First-principles data

ordered Mg$_{0.5}$Zn$_{0.5}$Cl$_2$ (space group No. 7)
functional: r2SCAN
density: 2.401 g/cc
avg. NN distance r$_{NN}$: 2.284 angstrom
lattice constant a: 6.199 angstrom
unit cell dimension b: 6.527 angstrom
cell parameter along the c axis: 10.04 angstrom
∠(a, c) of the conventional cell: 128.0 °

beta-TeO$_2$ (space group No. 61), two-dimensional structure, 1 layer
functional: r2SCAN
calculated minimum direct band gap: 2.950 eV
lab value: TeO2 (Pbca): band gap 3.7 eV (nanostructure, 2 layers)

Nb1 Re1 Si1 (space group No. 189)
functional: AM05
density of states within about 0.4 eV of the Fermi energy: 0.567 states/eV per atom

wurtzite CdSe (space group P63mc), (11-20) surface, 8.6 Å film
functional: revTPSS
remark: doubtful: it includes the strain energy of another functional's geometry
surface energy per unit area: 0.24 J/m^2

Co1 Ni1 Si1 Sn1 (space group No. 99), (110) surface plane, 6.8 Å film
functional: LDA
density of states within about 0.2 eV of the Fermi energy: 0.680 states/eV per atom

Cs2 F6 Zr1 (space group No. 164)
functional: PW91
heat of formation: -3.73 eV atom⁻¹

Ge1 Mg1 N2 (space group No. 166), N-site S (S$_\text{N}$), 1 in 14
functional: PBEsol
remark: doubtful
energy of substitution: 2.67 eV

cubic CaF$_2$, (111) surface plane, 9.4 Å film
functional: PET-MAD-S 1.6 (machine-learned potential)
surface energy per unit area: 0.50 J/m^2
lab value: surface energy 0.45 J/m² (single crystal, (111) face, low temperature, cleavage)

ordered Sc$_{0.5}$Al$_{0.5}$N (space group No. 47), neutral Al vacancy (V$_\text{Al}$), under +1.6% of biaxial strain in the (100) plane ({110} on the underlying cubic axes), 64-atom cell, from the pure elements
functional: SevenNet-0 (machine-learned potential)
energy of formation: 2.99 eV

Bi3 S1 Sb3 Se3 Te5, two-dimensional structure
functional: r2SCAN
remark: doubtful
VBM depth below vacuum: 5.24 eV

C1 Cd1 Si1 Te1 (space group No. 160), Cd-site Al (Al$_\text{Cd}$), 1 in 7
functional: r2SCAN
lattice constant a: 3.885 angstrom
cell parameter along the c axis: 20.17 angstrom
average nearest-neighbor distance at the 3-coordinate dopant site: 1.995 angstrom
ΔV$_{atom}$/V$_{atom}$: -2.386 %

YInAl2O6 (space group R3)
functional: PBE
heat of formation: -2.66 eV atom⁻¹

Ga2TeSe, neutral Ga vacancy (next to 1 Ga and 3 Te) in a sheet, 36-atom cell, from the pure elements
functional: PBEsol
remark: doubtful
energy of formation: 2.31 eV

S3 Sb2 (space group No. 12), two-dimensional structure, 1 layer
functional: PBE+D3
conduction band minimum below the vacuum level: 4.60 eV

Ni2MnGa (space group I4/mmm), (100) surface, 7.6 Å film
functional: PBE
density of states within about 0.2 eV of the Fermi energy: 0.703 states/eV per atom
spin polarization around the Fermi energy: -15.26 %
maximum local spin moment: 3.776 Bohr magnetons

α-cristobalite GeO$_2$, (001) surface plane, 5.5 Å film
functional: PBE+D3(BJ)
VBM depth below vacuum: 7.82 eV

O2 Zr1, thin (100)-oriented layer, about 9 Å thick, with Hf for the outermost Zr
functional: WC
calculated electronic band gap: 3.10 eV

N1 Nb1 Ta1 (space group No. 129), (100) surface plane, 6.2 Å film
functional: PBE
workfunction: 3.65 eV

CdHgS2 (space group P3m1), (11-20) surface, 8.3 Å film
functional: HSE06
calculated electronic band gap: 2.32 eV

In1 S1 (space group No. 160), neutral In vacancy (V$_\text{In}$) (site 1 of 2), 28-atom cell
functional: LDA
calculated widest DOS gap near the Fermi level E$_F$: 0.416 eV
calculated electronic gap between occupied and empty levels: 0.000 eV
lab value: undoped In1 S1 (orthorhombic, Pnnm): band gap 1.9 eV

O2 Si1 (space group No. 1), Si-site Ga (Ga$_\text{Si}$) (site 1 of 4), 1 in 8
functional: PBE
lattice constant a: 4.966 angstrom
unit cell dimension b: 7.193 angstrom
cell parameter along the c axis: 7.167 angstrom
average nearest-neighbor distance at the 4-coordinate dopant site: 1.843 angstrom
ΔV$_{atom}$/V$_{atom}$: 2.350 %

TiCr2Si6 (space group C222), (001) surface, 6.3 Å film
functional: LDA
remark: doubtful: it includes the strain energy of another functional's geometry
surface energy per unit area: 2.36 J/m^2

B1 Cr1 (space group No. 63), B-site O (O$_\text{B}$), 1 in 12
functional: PBE
remark: doubtful: it includes the strain energy of another functional's geometry
energy of substitution: 0.91 eV

ordered In$_{0.75}$Al$_{0.25}$N (space group No. 156)
functional: PBEsol
lattice constant a: 3.419 angstrom
cell parameter along the c axis: 11.17 angstrom

MgZnO2 (space group P4/mmm), neutral O vacancy (next to 4 Mg and 2 Zn), 32-atom cell, from the pure elements
functional: r2SCAN
energy of formation: 6.22 eV

fluorite-type LuH$_2$, (110) surface plane, 5.3 Å film
functional: PET-OMat-S (machine-learned potential)
surface energy per unit area: 1.16 J/m^2

ordered Cd$_{0.5}$Zn$_{0.5}$Se$_{0.5}$Te$_{0.5}$ (space group No. 160), (11$\bar{2}$0) surface plane, 19.7 Å film
functional: r2SCAN
remark: doubtful: it includes the strain energy of another functional's geometry
surface energy per unit area: 0.34 J/m^2

Te2 W1, neutral W-on-Te antisite (W$_\text{Te}$) in a sheet, 36-atom cell
functional: PBEsol
vertical distance between the top and bottom atoms: 3.882 angstrom
mean outward relaxation of the nearest neighbours around the defect: 0.241 angstrom
maximum host-atom displacement Δr$_{max}$: 0.269 angstrom

ordered Sn$_{0.5}$Ge$_{0.5}$Te$_{0.5}$Se$_{0.5}$ (space group No. 8)
functional: PBEsol
heat of formation: -0.25 eV atom⁻¹

Ag3 I4 Li1 (space group No. 215)
functional: PET-OMAD-S (machine-learned potential)
volume: 33.3 Å³ per atom

Al2 Cu1 Rh1 (space group No. 123), (110) surface plane, 4.2 Å film
functional: LDA
calculated electronic band gap: 0.00 eV

ordered In$_{0.5}$Al$_{0.5}$As (space group No. 160), neutral Al vacancy (V$_\text{Al}$) (site 1 of 2), 32-atom cell, from the pure elements
functional: PBEsol
remark: doubtful
energy of formation: 3.49 eV